Computed values

MgCdIn4S8 in F-43m by LDA → average volume per atom 22.3 Å³/atom
MgCdHg2Te4 in Pmm2, -1.5% axial strain in the [001] direction by HSE06@PBE → calculated smallest valence-to-conduction band gap at the same k-point 0.981 eV
Mg3CoSi2O8 in Pmc21 by PBEsol → calculated energy band gap 0.00 eV
molybdenum by r2SCAN → average volume per atom 15.7 Å³/atom [experiment: volume 15.59 Å³/atom (diffraction)]
Mo2S2SeTe in P3m1, under biaxial strain of +0.5% in the (0001) plane by rVV10 → average volume per atom 21.3 Å³/atom
Sr2ZrGeO6 in C2/m by PBE → calculated smallest valence-to-conduction band gap at the same k-point 3.888 eV
ThCo2Ge2 in P4/nmm by r2SCAN → crystal density 10.03 g/cm³, average nearest-neighbour interatomic distance 2.531 Å, a 4.160 Å, unit cell dimension c 9.476 Å, average first-shell bond length around the Co site 2.391 Å
HgZn3Te4 in Amm2 by PET-MAD-S 1.6 (machine-learned potential) → average volume per atom 30.2 Å³/atom